We ran r2SCAN+rVV10 with independent particles and G0W0's gap, at long wavelengths on InAlO<sub>3</sub> (No. 194) and found that its long-wave birefringence by independent particles is 0.042 and its long-wave refractive index by independent particles is 1.81.
When CaPtSi (No. 198) is calculated with r2SCAN, the share of sunlight that a flat surface absorbs is 47 %, the plasmonic quality −ε1/ε2 at 633 nm is 0.00, the reflectance at 633 nm is 56 %, the transmittance of daylight through a film 10 nm thick is 25 %, the contrast of the reflectance between polarisations at 633 nm is 0 points and the ratio of the second-greatest to the greatest of the three principal plasma energies is 1.
When Li2SnGeS4 (Cm) is calculated with r2SCAN+rVV10, the change of the mean refractive index with pressure is 59.11 10⁻³ per GPa, the largest stress-optic coefficient is 62.57 per TPa, the largest acousto-optic figure of merit for longitudinal sound is 244.6 10⁻¹⁵ s³/kg and the largest Brillouin figure n⁷p²/ρv is 3778.8 10⁻⁹ m² s/kg.
When vanadia (No. 12) is calculated with r2SCAN+rVV10, the formation energy is -2.46 eV/atom. Experiment gives V2O5 (Pmmn) a formation enthalpy of -1551.3 kJ/mol (298 K).
We ran r2SCAN on ZnAl<sub>2</sub>P<sub>4</sub> (No. 33) and found that its formation energy is -0.50 eV/atom.
When AgCdScI<sub>6</sub> (No. 1) is calculated with r2SCAN+rVV10, the volume is 36.0 Å³/atom.
When KB<sub>2</sub>F<sub>7</sub> (No. 7) is calculated with HSE06, the calculated least direct gap is 10.94 eV.
We ran PBEsol on Ti<sub>2</sub>SnAs (No. 187) and found that its net magnetic moment is 0.00 μB/atom.
We ran HSE06 on KPt<sub>5</sub>(CN)<sub>11</sub> (No. 5) and found that its calculated band gap is 4.20 eV.
When LiTbW<sub>2</sub>O<sub>8</sub> (No. 5) is calculated with HSE06 (remark: 4f levels left out), the calculated band gap is 5.42 eV.
We ran rev-vdW-DF2 on antimony selenide iodide (No. 62) and found that its volume is 31.9 Å³/atom. Experimentally, SbSeI (Pnma) has a volume of 31.15 Å³/atom (diffraction).
We ran a learned potential, at 300 K with vibrations, on a structure that the potential relaxed and DFT didn't on Zr<sub>3</sub>B<sub>4</sub>C (No. 166) and found that its volume at 300 K with vibrations by a learned potential is 10.93 Å³ per atom.